DFT results

tetragonal K2AgCuF6 [P4/mbm, #127] by r2SCAN => atomic volume 15 Å3/atom
orthorhombic KCrVF6 [Pmmm, #47] by r2SCAN+U => net magnetization 0.1 μB per atom
trigonal La2IrPtAs2 [P-3m1, #164] by r2SCAN => shear modulus 33 GPa, modulus of elasticity 90 GPa
orthorhombic CmPtAl [Pnma, #62] by PBE => D_calc 12.70 g/cm3, E_coh 5.07 eV per atom, electronic density of states at the Fermi level N(E_F) 0.62 per eV per atom
triclinic Li9Ge2 [P-1, #2] by the RPA on formation and cohesion (on PBEsol's orbitals) => formation energy in the random phase approximation -0.28 eV per atom, cohesive energy in the random-phase approximation 2.15 eV per atom
tetragonal La2O2(SO4) [I-42m, #121] by r2SCAN => net magnetization 0.0 μB per atom
monoclinic Tl2CoBr4 [P2_1/m, #11] by r2SCAN+U+rVV10 => net magnetization 0.0 μB per atom
TlBCl4 [P-1] by r2SCAN+rVV10 => formation energy from the elements -1.2 eV per atom
orthorhombic RhSiP [Pmn2_1, #31] by r2SCAN => D_calc 5.99 g/cm3, energy above the convex hull of competing phases 123 meV per atom, E_coh 5.07 eV per atom, electronic density of states at the Fermi level N(E_F) 0.18 per eV per atom
SrMnHf2O6 [Pmc21] by r2SCAN => D_calc 7.57 g/cm3, energy above the convex hull of competing phases 54 meV per atom, E_coh 6.77 eV per atom
matlockite-type CaBrF by r2SCAN+rVV10 => formation energy from the elements -3.3 eV per atom
monoclinic ZrTe3 [P2_1/m, #11] by rev-vdW-DF2 => atomic volume 29 Å3/atom [measured: volume 28.95 Å³/atom (293 K, diffraction)]
cubic Laves phase LaAl2 [Fd-3m, #227] by BEEF-vdW => net magnetization 0.0 μB per atom
Cs2TeO4 [P-3m1] by PBE => atomic volume 26 Å3/atom
MnCoP [Pnma] by r2SCAN => largest site-resolved magnetic moment 3.14 μB, absolute DOS spin polarization at E_F 48 %, energy gain of the FM state over the most stable alternative spin configuration 50 meV per magnetic atom
Fe3As [P63/mmc] by r2SCAN => D_calc 7.97 g/cm3, energy above the convex hull of competing phases 40 meV per atom, E_coh 4.24 eV per atom, electronic density of states at the Fermi level N(E_F) 0.53 per eV per atom
tetragonal Co5InGa4 [P4/mmm, #123] by r2SCAN => formation energy from the elements -0.1 eV per atom
tetragonal LiNi2FeO4 [P4/mmm, #123] by r2SCAN => D_calc 5.81 g/cm3, energy above the convex hull of competing phases 43 meV per atom, E_coh 4.86 eV per atom
orthorhombic ZnMnF4 [Cmmm, #65] by r2SCAN+U => largest site-resolved magnetic moment 4.27 μB, magnetization 0.00 T, energy gain of the FM state over the most stable alternative spin configuration -1 meV per magnetic atom
MgV8O9 [Pmmn] by r2SCAN => D_calc 5.45 g/cm3
tetragonal (AsCl4)(BCl4) [P-42m, #111] by r2SCAN+D4 => computed minimum direct band gap 1.65 eV
LiFeSi2O6 pyroxene [C2/c, #15] by r2SCAN => formation energy from the elements -2.6 eV per atom
monoclinic Bi3TeSe2F3 [Cm, #8] by r2SCAN+rVV10 => D_calc 7.25 g/cm3, energy above the convex hull of competing phases 102 meV per atom, E_coh 3.32 eV per atom
orthorhombic Na2MnOF4 [Immm, #71] by r2SCAN+U => atomic volume 14 Å3/atom